Simulation summary

Formula & Symmetry & System & Method & Remark & Result & measured \\
\hline
rhombohedral Y$_4$InN$_5$ & R-3m & - & PET-OMat-S (machine-learned potential) & - & bulk modulus 154 GPa & - \\
tetragonal TiTaRu$_2$ & P4/mmm & - & PET-OMat-S (machine-learned potential) & - & energy of formation -0.53 eV/atom & - \\
MnCoSi & Pnma & - & rSCAN & - & net moment 1.23 μB/atom & - \\
monoclinic ordered MgSn$_{0.5}$Ge$_{0.5}$O$_3$ & Cm & +0.8% (100) biaxial strain & DFT (PBEsol) & - & volume 11.9 Å³/atom & - \\
LN-type zinc metastannate & - & - & PBE+D3(BJ) & doubtful: it includes the strain energy of another functional's geometry & energy relative to the C2/m structure -50.60 meV/atom & - \\
rutile vanadium dioxide & P4$_2$/mnm & - & DFT (PBEsol) & - & density of states within about 0.2 eV of the Fermi level 0.505 states/eV per atom; spin polarisation near the Fermi level 83.03 %; largest spin moment on one atom 0.801 μB & - \\
Ag2BiPO6 & R3 & - & DFT (LDA) & - & lattice constant a 5.257 Å; lattice constant c 15.11 Å; density 7.601 g/cm³; mean distance to the nearest neighbour 1.866 Å; shortest distance from Ag to its first shell of neighbours 2.214 Å; longest distance from Ag to its first shell of neighbours 2.417 Å & - \\
rock-salt MgSe & Fm-3m & - & PBE+D3(BJ) & - & volume 20.5 Å³/atom & - \\
trigonal MgZnPI & P3m1 & - & DFT (PBEsol) & - & hole mass (harmonic mean over directions) 0.506 m_e & - \\
Fe2PtPdNi4 & Pmmm & - & PET-OMat-S (machine-learned potential) & - & energy of formation -0.09 eV/atom & - \\
monoclinic PbPSe$_3$ & P2$_1$/c & - & vdW-DF2 & - & theoretical smallest direct gap 1.702 eV & - \\
rutile germania & P4$_2$/mnm & biaxially strained by +2.25% in the (110) plane, cell otherwise fixed & HSE06@PBE & - & theoretical smallest direct gap 2.302 eV & unstrained GeO2 (rutile, P42/mnm): band gap = 4.6 eV \\
rutile MoO2 & P42/mnm & on the lattice of PtO2 & DFT (PBEsol) & - & net moment 0.62 μB/atom & - \\
tetragonal lutetium tantalate (LuTaO$_4$) & I-4m2 & - & MACE-MPA-0 (machine-learned potential) & - & bulk modulus 170 GPa & - \\
tetragonal Al$_2$O$_2$Se & I4/mmm & - & DFT (PBE) & - & density 4.331 g/cm³; mean distance to the nearest neighbour 2.144 Å; lattice constant a 3.450 Å; lattice constant c 10.62 Å; mean distance from the Al site to its 4 nearest neighbours 1.919 Å & - \\
rhombohedral PbHgS$_2$ & R3m & - & DFT (LDA) & - & hole mass (harmonic mean over directions) 0.640 m_e & - \\
gray tin (tin) & - & pressure: 4 GPa & PET-OMAD-S (machine-learned potential) & - & volume 32.1 Å³/atom & Sn (Fd-3m) at ambient pressure: volume = 34.19 Å³/atom (diffraction) \\
tetragonal Fe$_2$CoPd & P4/mmm & - & DFT (LDA) & - & density of states within about 0.4 eV of the Fermi level 0.902 states/eV per atom; spin polarisation near the Fermi level -59.10 %; largest spin moment on one atom 2.869 μB & - \\
hexagonal YCrB$_2$ & P6$_3$/mmc & - & DFT (PBE) & - & lattice constant a 3.431 Å; lattice constant c 10.39 Å & - \\
LaYGa2O6 & R32 & - & PBE0@PBE & - & theoretical band gap 6.32 eV & - \\
orthorhombic GeZrO$_4$ & Cmmm & - & DFT (PBE) & - & hole mass (harmonic mean over directions) 1.769 m_e; energy relative to the P-4m2 structure -150.0 meV/atom & - \\
monoclinic ordered Mg$_{0.25}$Zn$_{0.75}$O & Cc & biaxially strained by -3% in the (001) plane, cell otherwise fixed & DFT (r2SCAN) & - & theoretical smallest direct gap 1.942 eV & Mg0.25Zn0.75O (alloy, P63mc): band gap = 3.83 eV (film, optical absorption) \\
VSnSe2S2 & P3m1 & - & PBE+D3(BJ) & - & lattice constant a 3.555 Å; lattice constant c 11.55 Å; density 5.146 g/cm³; mean distance to the nearest neighbour 2.519 Å; shortest distance from V to its first shell of neighbours 2.395 Å; longest distance from V to its first shell of neighbours 2.564 Å & - \\
hexagonal beryllium (Be) & P6$_3$/mmc & +0.8% (0001) biaxial strain & PET-MAD-S 1.6 (machine-learned potential) & - & volume 8.1 Å³/atom & unstrained Be (P63/mmc): volume = 8.11 Å³/atom (diffraction) \\